DFT results

Formula; Symmetry; Case; Functional; Result; experiment
magnesium cobalt silicide (MgCoSi); Imma; -; r2SCAN; "maximum local moment m_max 0.88 μ_B; saturation magnetisation μ_0M_s 0.24 T; abs(P(EF)) 42 %; energy advantage of parallel spin alignment over the best alternative arrangement 13 meV per magnetic atom"; -
PaOsP; P-3m1; -; r2SCAN; net magnetization 0.00 μ_B/atom; -
Mg3Sb2; P-3m1; -; HSEsol; V/N 25.6 Å^3/atom; volume 26.18 Å³/atom (diffraction)
NeMoI3; P-6; -; r2SCAN+rVV10; "maximum local moment m_max 2.02 μ_B; saturation magnetisation μ_0M_s 0.00 T"; -
rhombohedral BaTiO3; -; non-spin-polarized; r2SCAN; V/N 13.0 Å^3/atom; BaTiO3 (R3m): volume 12.83 Å³/atom (diffraction)
potassium chromium telluride (KCrTe2); Fd-3m; transition: Curie; r2SCAN fit to orders; "Curie-Weiss temperature from energy mapping 594 K; spin-wave bandwidth from exchange constants fitted to magnetic orderings 145 meV; magnon stiffness by total-energy mapping analysis 282 meV Å²"; -
scandium uranium oxide (ScUO4); R-3m; -; HSE06; computed energy gap 2.57 eV; -
CoMnS2; R-3m; -; r2SCAN; "maximum local moment m_max 4.22 μ_B; saturation magnetisation μ_0M_s 0.00 T"; -